DFT results

At the PET-OMat-S (machine-learned potential) level, InGa$_{2}$Al$_{3}$As$_{2}$P$_{4}$ (space group Cm, #8) shows a mean atomic volume of 22.6 A^3/atom.
At the PBEsol level, tungsten nitride (WN) (space group P6$_{3}$mc, #186) shows a mean atomic volume of 11.6 A^3/atom. Experiment gives WN (P-6m2) a volume of 10.23 Å³/atom (diffraction).
According to PBEsol, In$_{5}$P$_{2}$AsSb$_{2}$ (space group R3m, #160) has a mean atomic volume of 29.5 A^3/atom.
At the PBE level, calcium magnesium germanide (CaMgGe) (space group F$\bar{4}$3m, #216) shows a mean atomic volume of 26.1 A^3/atom.